Formula, Space group, Case, Method, Result, experiment
Fe2V3SiN, "Fd-3m, No. 227", spin-restricted, r²SCAN, volume 10.6 Å³ per atom, -
SnSi4Se6S4, "I-4, No. 82", -, "r2SCAN with the gap of HSE06, with independent particles", film's extinction coefficient k at 193 nm 1.27; film's refractive index n at 193 nm 2.31, -
C54 TiGe2, -, -, PBEsol, shear modulus 94 GPa; Young's modulus 225 GPa, -
HgAsP, P41212, "temperature: 600, bands: hse06, carriers: holes, doping: 19", "AMSET without the carriers' screening of phonons (r2SCAN's bands fitted to HSE06's, with spin-orbit coupling)", Seebeck coefficient with 10¹⁹ holes per cm³ at 600 K by AMSET 384 μV/K; peak power factor with holes at 600 K by AMSET 19.8 μW/(cm K²); peak power factor with holes at 600 K by AMSET along the best axis 29.2 μW/(cm K²); ratio of the best axis's peak power factor with holes at 600 K by AMSET to the worst axis's at that doping 2.0; peak figure of merit with holes at 600 K for an assumed lattice 0.88, -
BeGeS2Cl2, "I4_1/a, No. 88", -, r²SCAN, bulk modulus 20 GPa, -
Hf6WO6N6, R-3, -, HSE06, calculated band gap 2.73 eV, -
LaAuSn, F-43m, temperature: 300, r²SCAN, lattice thermal conductivity along c at 300 K by the Boltzmann equation in r2SCAN 2.41 W/(m K), -
orthorhombic BaSi2, Pnma, -, HSE06, calculated least direct gap 1.37 eV; calculated band gap with spin-orbit coupling 1.25 eV; density 3.68 g/cm³; energy above competing phases -23 meV/atom, "band gap 1.3 eV (orthorhombic BaSi2 type, 300 K, indirect), density 3.68 g/cm³ (orthorhombic BaSi2 type); BaSi2 (Pnma): smallest direct gap 1.39 eV (film, 500 nm, 295 K, direct absorption edge from photocurrent spectrum)"
NbSiB, "Pmmm, No. 47", -, "phonons alone in r2SCAN, at 300 K", "mean free path of electrons at 300 K in r2SCAN, with any correction for spin-orbit coupling 14.7 nm; phonon-limited resistivity at 300 K in r2SCAN, with any correction for spin-orbit coupling 17.24 μΩ cm", -
ScPtAl, Pnma, -, r²SCAN, formation energy -1.23 eV per atom, -
ZrHf2B4C, "R-3m, No. 166", -, r²SCAN, shear modulus 228 GPa; Young's modulus 523 GPa, -
Hf2La2O5S2, "I4/mmm, No. 139", -, r²SCAN, formation energy -3.45 eV per atom, -
SiPF7, "R3m, No. 160", -, BSE on r2SCAN, linear dichroism of the P K edge 1.88 Mb; depth of the P K edge's first peak under the conduction band by the Bethe-Salpeter equation 7.0 eV, -
ZnK2GeS4, "C2/c, No. 15", (001) surface, r²SCAN, surface energy 0.15 J/m², -
Sn4O7, "P4_2/m, No. 84", -, HSE06, calculated least direct gap 1.68 eV, -
FeRuP8, C2, -, r²SCAN, bulk modulus 149 GPa, -
InSrBaSbO6, "P2_1, No. 4", -, HSE06, formation energy -2.19 eV per atom, -
W2Ta3B, "Cmcm, No. 63", (111) surface, r²SCAN, work function 4.77 eV, -
PdRuAs6, "Pn-3, No. 201", -, fully quasi-harmonic phonons in HSE06 (with r2SCAN's k-mesh correction), mean linear thermal expansion at 300 K in the full quasi-harmonic approximation by HSE06 6.9 10⁻⁶/K, -
Sr2WO5, P212121, -, r2SCAN+U, shear modulus 51 GPa; Young's modulus 131 GPa, -
Ta13Nb2, P42/mnm, (301) surface, r²SCAN, surface energy 2.80 J/m², -
Ta2HgBa3O9, "P-3m1, No. 164", -, r²SCAN, formation energy -2.89 eV per atom, -
penroseite (NiSe2), -, -, r²SCAN, density 6.55 g/cm³; energy above competing phases -36 meV/atom; cohesive energy 3.56 eV/atom, density 6.7948 g/cm³ (300 K)
Zn2YPr2Ca, "P4/mmm, No. 123", -, r²SCAN, shear modulus 20 GPa; Young's modulus 51 GPa, -
TaTiSbO6, "C2, No. 5", -, r²SCAN, bulk modulus 122 GPa, -
Ir3VTa2Ge3, "Imm2, No. 44", -, r²SCAN, net magnetic moment 0.00 μB per atom, -
PbBa3S4, "Pm-3m, No. 221", -, r2SCAN+rVV10, "electrons' distance to the next band at their edge 0.00 eV; holes' least distance to the next band, among the states near their edge 0.71 eV; hole mass in the lightest direction 0.31 mₑ; hole mass in the heaviest direction 0.31 mₑ; distance from the holes' edge to the other spin's 0.00 eV; holes' distance to the next band at their edge 0.83 eV", -
CdSe, "P4_2/mnm, No. 136", -, HSE06, calculated least direct gap 1.65 eV; density 5.22 g/cm³; energy above competing phases 33 meV/atom, "CdSe (P63mc): band gap 1.7 eV (300 K); CdSe (cadmoselite, wurtzite type, P63mc): density 5.66 g/cm³ (X-ray density)"
Zr2Nb3C4O, R-3m, -, PBEsol, bulk modulus 268 GPa, -
BaK2O, "Cmcm, No. 63", -, r²SCAN, formation energy -1.31 eV per atom, -
Al9PbP9Te2S36, "P1, No. 1", -, HSE06, calculated band gap 1.56 eV, -
Be2Ge3O8, P2/m, -, r²SCAN, density 5.10 g/cm³; cohesive energy 5.38 eV/atom, -